First-principles data

Calculations on KLiSO4 in I-4, #82 with DFT (PBEsol) (remark: without LO-TO splitting) yield a highest zone-center phonon of 1080 cm⁻¹. Calculations on the W-Cr compound WCr10 in C2/m, #12 with PET-OMat-S (machine-learned potential) yield a bulk modulus of 211 GPa. Calculations on the Pd-Zn-Al compound Pd5ZnAl2 in Cmmm, #65 with DFT (PBEsol) yield a formation energy of -0.75 eV per atom. With PET-OMat-S (machine-learned potential), we obtain for CoAg2SiTe4 in I-42m, #121 ((001) plane strained biaxially by +2.4%, remaining dimensions unchanged) an energy relative to the unstrained cell of 9.737 meV/atom and a mean in-plane stress, positive in tension of 2.114 GPa. Calculations on the Sc-Co-Pd-Zn compound Sc4Co2PdZn in R-3m, #166 (ferromagnetic order) with DFT (PBEsol) yield a formation energy of -0.47 eV per atom. Calculations on InBi2S4I in C2/m, #12 with DFT (PBEsol) yield an electron effective mass of 0.35 electron masses. Calculations on C2H2BClF3N in P-1 (at 1 GPa) with HSE06+D3(BJ) yield a calculated band gap of 6.36 eV. Calculations on Hf3Ta4TiSi4 in Amm2 with HSE06 hybrid DFT yield a density of states within about 0.4 eV of the Fermi level of 0.416 states/eV per atom. Calculations on the Mn-Fe-Co compound MnFe3Co in I4mm, #107 (using the MnFe3Pt cell parameters) with TASK yield a magnetic moment of 2.75 μB per atom. Calculations on the V-Pd-Au compound VPd2Au in P4/mmm, #123 with HSE06 hybrid DFT yield a formation energy of -0.22 eV per atom. Calculations on lead titanium oxide (Pb2TiO4) in I4/mmm, #139 with r2SCAN meta-GGA yield a calculated band gap of 1.70 eV. With M06-SX, we obtain for the Y-Pt-In-Ga compound Y2Pt4InGa in P-3m1, #164 a density of states within about 0.2 eV of the Fermi level of 0.386 states/eV per atom. Calculations on GeS in Imma (at 6 GPa) with vdW-DF-cx yield a volume of 22.5 Å³ per atom. In experiments on GeS (Pnma) at ambient pressure, the volume is 20.48 Å³/atom (diffraction). With r²SCAN+D3(BJ), we obtain for C26H8I2F14N2O4 in P-1, #2 (remark: doubtful: two programs disagree under rVV10) a lattice constant b of 11.39 Å and a lattice constant c of 11.54 Å. With HSE06 hybrid DFT, we obtain for a sheet of NbSe2Cl2 (+2% uniaxial strain in its plane, at right angles to a shortest lattice vector) an electron effective mass of 1.49 electron masses. With SevenNet-0 (machine-learned potential), we obtain for TiNbPt14 in P-1 a lowest optical phonon at the zone centre (negative if imaginary) of 44.66 cm⁻¹. Calculations on the Ta-Co-Ni-Al compound TaCoNiAl in F-43m, #216 with DFT (PBEsol) yield a bulk modulus of 218 GPa. With r²SCANh, we obtain for KCO2H in Cmcm (+2% biaxial strain in the (100) plane, other dimensions held) a calculated band gap of 5.82 eV. With PET-OMat-S (machine-learned potential), we obtain for the Zr-Pd-Au-In compound ZrPdAuIn in F-43m, #216 a volume of 18.9 Å³ per atom. With r2SCAN meta-GGA, we obtain for Ni3P-type Ta3Ge an elastic constant C33 of 373.5 GPa, an elastic constant C44 of 67.73 GPa, a Poisson's ratio (Hill average) of 0.333, a longitudinal speed of sound in a polycrystal of 4.628 km/s, a transverse speed of sound in a polycrystal of 2.314 km/s and an elastic Debye temperature of 299.0 K. Calculations on C16H12O2S9 in P-1, #2 with r²SCAN+D3(BJ) yield a calculated band gap of 1.15 eV. With GW (G₀W₀@r²SCAN), we obtain for Bi3GaS3Te3 in Pm (+1.2% biaxial strain in the (001) plane) a calculated band gap of 1.09 eV. Calculations on Cd8S6TeSe in Pm, #6 (using the Hg8S6TeSe cell parameters) with r2SCAN meta-GGA yield an electron effective mass of 0.13 electron masses. Calculations on C2Cl4N3P in Cmcm (-2% uniaxial strain along [001]) with rVV10 yield a volume of 18.7 Å³ per atom.